According to PBEsol, sinoite (Si₂N₂O) has an E_f of -1.8 eV/atom. Measurements on it find a formation enthalpy of -888 kJ/mol, or -1.84 eV/atom (powder, 298.15 K, Knudsen-cell mass spectrometry). At the r2SCAN level, CdMgSSe (space group P3m1) shows an E_f of -1.2 eV/atom. At the PBE level, SiGeO4 (space group I41md) (remark: doubtful: it includes the strain energy of another functional's geometry) shows an E_f of -2.0 eV/atom. According to LDA, Hf3S5Te (space group Cm) (remark: doubtful: it includes the strain energy of another functional's geometry) has an E_f of -1.5 eV/atom. At the PET-MAD-S 1.6 (machine-learned potential) level, Ti₂C (space group R3̄m) shows an E_f of -0.8 eV/atom. According to MACE-MPA-0 (machine-learned potential), Ag2Cr3Se4S2Te (space group P3) has an E_f of -0.3 eV/atom. According to SevenNet-0+D3(BJ) (machine-learned potential), SnPbSr₂O₆ (space group C2/m) has an E_f of -2.1 eV/atom. According to MACE-MPA-0 (machine-learned potential), AlGaInSb₂As (space group C2) has an E_f of -0.2 eV/atom. At the r2SCAN level, V₂CrTiO₈ (space group C2/m) (remark: doubtful: it includes the strain energy of another functional's geometry) shows an E_f of -2.7 eV/atom. According to PBE, TiHf₂ZrN₄ (space group Cm) has an E_f of -1.9 eV/atom. According to PBEsol, SnGeSi₂O₈ (space group P1) has an E_f of -2.2 eV/atom. According to PBE, AlGa₃B₂P₆ (space group Cm) has an E_f of -0.3 eV/atom. At the PBEsol level, TiNiSi4 (space group R-3m) shows an E_f of -0.4 eV/atom. At the rVV10 level, ordered Zr₀.₅Ti₀.₅Si (space group P2₁/m) (remark: doubtful: it includes the strain energy of another functional's geometry) shows an E_f of -0.7 eV/atom. According to LAK, PbS (space group P63mc) (remark: doubtful: it includes the strain energy of another functional's geometry) has an E_f of -0.7 eV/atom. Experimentally, PbS (rocksalt, Fm-3m) has a formation enthalpy of -98.3 kJ/mol (300 K). At the MS2 level, Cu₃Co₂IrMoW (space group Pm) (remark: doubtful: it includes the strain energy of another functional's geometry) shows an E_f of 0.2 eV/atom.